Simulation summary

Compound, Space group, Method, Remark, Result, measured
vanadium molybdenum platinum selenide (VMo2PtSe8), P2/m, hybrid DFT (HSE06), doubtful, net spin moment 0.14 μB per atom, -
cesium indium bismuth hydride (CsInBiH), P3m1, r2SCAN+rVV10, -, heat of formation -0.36 eV per atom, -
MnAl2PbO6, R3, hybrid DFT (HSE06), not the ground state, ρ 6.655 g/cm3; mean nearest-neighbour (NN) spacing 1.919 Å; lattice parameter a 5.108 Å; unit cell dimension c 13.65 Å; mean distance d_avg of the 6 nearest atoms from the Pb site 2.504 Å, -
intermetallic Ta8Ru3Zn, P4/mmm, DFT (r2SCAN), without LO-TO splitting, highest phonon wavenumber at q = 0 (without LO–TO splitting) 215 1/cm, -
potassium silver copper telluride (K2AgCuTe2), P-6m2, DFT (r2SCAN), -, lowest zone-center optical phonon frequency (negative if imaginary) 33.64 1/cm, -
AgAlTe2, Amm2, r2SCAN-L, -, calculated bandgap 0.00 eV, AgAlTe2 (I-42d): band gap = 2.3 eV
TaSeS, R-3m, rev-vdW-DF2, -, density of states within about 0.2 eV of the Fermi energy 0.547 states/eV per atom, -
Be3Mg3SeTe5, P3m1, SCAN+rVV10, -, atomic volume 26.5 Å³ per atom, -